formula & space group & system & method & remark & result & experiment \\
\hline
ZnTi$_6$N$_4$ & P6$_3$/mmc & - & r2SCAN & - & average volume per atom 11.6 Å3/atom & - \\
BaNb$_2$O$_3$(PO$_4$)$_2$ & R$\bar{3}$m & - & HSE06 & - & calculated minimum vertical gap between the valence and conduction bands 3.51 eV & band gap 3.55 eV (powder, UV/Vis spectroscopy) \\
B2 HfCo(210) surface & - & - & r2SCAN & - & surface energy σ 2.52 J/m2 & - \\
Sr$_2$Pt$_2$Ge & C2/c & - & r2SCAN & - & magnetic moment per atom 0.00 μB/atom & - \\
BaCuV$_2$O$_7$ & Pnma & - & r2SCAN+U & - & average volume per atom 14.2 Å3/atom & volume 14.17 Å³/atom (diffraction) \\
Sc3VO6 & R-3 & - & G0W0 from HSE06 & - & spin-conserving E$_g$^dir (G0W0/HSE06) 3.54 eV; exchange splitting of the conduction band minimum from G0W0 on top of HSE06 0.98 eV; HSE06+G0W0 band gap 3.51 eV; VBM spin splitting (G0W0, HSE06 starting point) 2.74 eV & - \\
Co$_5$Si$_3$ & P6$_3$/mcm & - & the RPA on formation and cohesion (on r2SCAN's orbitals) & from ferromagnetic hcp Co & ACFDT-RPA formation energy -0.235 eV/atom & - \\
ZrTa$_3$N$_6$ & P2$_1$/m & - & r2SCAN & - & shear modulus μ 175 GPa; E-modulus 445 GPa & - \\
K$_3$Cu$_3$P$_2$ & R$\bar{3}$m & - & DD-r2SCANH with spin-orbit coupling & - & DD-r²SCANH direct–fundamental gap difference E$_g$,dir − E$_g$ 0.044 eV & - \\
Sc$_3$TiO$_6$(10$\bar{1}$1) surface & R$\bar{3}$ & - & r2SCAN & may be polar & surface energy σ 1.51 J/m2 & - \\
Au$_6$Ga$_5$(20$\bar{1}$) surface & Cm & - & r2SCAN & - & surface energy σ 0.53 J/m2 & - \\
Ca$_2$PbSnTe$_4$ & P4/mmm & - & HSE06, of the electrons alone, at long wavelengths & - & index of refraction 3.977; birefringence 0.201 & - \\
HfHg & P4/nmm & - & r2SCAN+rVV10 & - & crystallographic density D$_x$ 14.96 g/cm³; signed distance to the hull of all other phases (positive above) 28 meV atom⁻¹; cohesion energy 3.85 eV/atom; N(E$_F$) 0.67 per eV per atom & - \\
Al$_2$VTe$_4$ & P$\bar{3}$m1 & double counting: fixed, bands: r2scan, kelvin: 600 & r2SCAN+DMFT at 600 K with a fixed double counting, paramagnetic & - & DMFT gap in the paramagnetic phase 1.8 eV; long-time μ$_{loc}$ (DMFT) 3.03 μ_B; equal-time local moment from DMFT 3.171 μ_B & - \\
tetragonal Mo5Si3 & I4/mcm & - & the RPA on a reaction (on r2SCAN's orbitals) & - & energy released on reaction with solid S (RPA) 1.28 eV per S atom & - \\
K$_2$Mn$_2$Si$_3$O$_9$ & Pc & - & r2SCAN & - & E$_{form}$ -2.62 eV/atom & - \\
LaZn$_3$Al & I4mm & - & r2SCAN & - & crystallographic density D$_x$ 6.10 g/cm³; signed distance to the hull of all other phases (positive above) 18 meV atom⁻¹; cohesion energy 2.81 eV/atom; N(E$_F$) 0.39 per eV per atom & - \\
BiCu$_6$O$_8$Br & Fm$\bar{3}$m & - & r2SCAN+U & - & maximum magnetic moment on an individual atom 0.65 μ_B; magnetization 0.00 T; energetic preference for ferromagnetism over the lowest-lying alternative ordering -35 meV per magnetic atom & - \\
Ba$_3$CrN$_3$ & P6$_3$/m & - & PBEsol+DMFT at 600 K, paramagnetic & - & DMFT gap in the paramagnetic phase 0.0 eV & - \\
cubic cadmium(II) fluoride & - & - & r2SCAN & - & E$_{form}$ -2.50 eV/atom & formation enthalpy -690 kJ/mol (298 K) \\
holmium gallium garnet & Ia$\bar{3}$d & - & G0W0 from r2SCAN & 4f levels left out & G0W0-corrected r2SCAN minimum direct band gap 6.04 eV; offset of the smallest direct gap above the band gap in G0W0 starting from r2SCAN 0.00 eV & - \\
YAlTe$_3$ & Ama2 & - & the RPA on formation and cohesion (on r2SCAN's orbitals) & - & ACFDT-RPA formation energy -1.11 eV/atom; atomisation energy per atom within the random phase approximation (RPA) 3.94 eV/atom & - \\
Ca$_2$PdSi & P2$_1$/m & - & the RPA on formation and cohesion (on r2SCAN's orbitals) & - & atomisation energy per atom within the random phase approximation (RPA) 3.37 eV/atom; ACFDT-RPA formation energy -0.581 eV/atom & - \\
GaSe$_2$(010) surface & P$\bar{1}$ & - & r2SCAN+rVV10 & - & VBM depth below vacuum 4.92 eV & - \\